Calculated properties

crystal & space group & case & functional & remark & result & measured \\
\hline
CaHfO$_8$V$_2$ & I-4m2, #119 & - & LDA+U & - & effective mass of electrons 0.99 mₑ & - \\
AlZn$_2$ & Cmmm, #65 & - & SCAN+rVV10 & - & volume 14.7 Å³ per atom & - \\
Ca$_2$F$_2$Se & I4/mmm, #139 & - & HSE06 & - & effective mass of electrons 1.30 mₑ & - \\
BaHfO$_8$V$_2$ & P-3m1, #164 & biaxial ε$_∥$ = +1%, (10-10) plane & BEEF-vdW & - & strain energy 0.789 meV/atom; mean biaxial stress (tension positive) 0.900 GPa & - \\
zinc-blende AlAs & F-43m, #216 & biaxial ε$_∥$ = -0.75%, (001) plane & PET-OMat-S (machine-learned potential) & - & strain energy 0.943 meV/atom; mean biaxial stress (tension positive) -0.840 GPa & - \\
BiSAt & P21/m & - & LDA & - & volume 34.3 Å³ per atom & - \\
BeSb$_2$Sn & I-42d, #122 & - & HSE06 & - & computed band gap E$_g$ 0.60 eV & - \\
NbTaV & Imma, #74 & - & HSE06 & - & lowest zone-centre optic mode frequency (negative when imaginary) 103.0 cm-1 & - \\
Mn3Pt & Pm-3m & - & r2SCAN & - & density of states within about 0.4 eV of the Fermi energy 0.631 states/eV per atom; degree of spin polarisation around E$_F$ -49.22 %; maximum local spin moment 4.038 Bohr magnetons & ordered moment = 3 μB (for Mn, give or take 0.3, at 77 K, by neutron diffraction, on a powder) \\
AuBrO$_2$Sr$_2$ & R-3m, #166 & - & SevenNet-l3i5 (machine-learned potential) & without LO-TO splitting & highest optical phonon frequency at Γ 522 cm-1 & - \\
Ga$_3$IrRh$_2$Sc$_3$ & P-62m, #189 & - & PBEsol+DMFT & - & largest persistent d-electron local moment in the paramagnet 0.026 Bohr magnetons; largest equal-time local magnetic moment of any d shell 1.177 Bohr magnetons; ratio of the quasiparticle effective mass to the band mass 1.017 & - \\
Pd10ZnHg & C2/m & - & r2SCAN & - & ρ 12.12 g/cm3; mean nearest-neighbour distance 2.722 angstrom; lattice constant a 9.210 angstrom; b 8.316 angstrom; cell length c 4.825 angstrom; interaxial angle β in the conventional cell 99.57 ° & - \\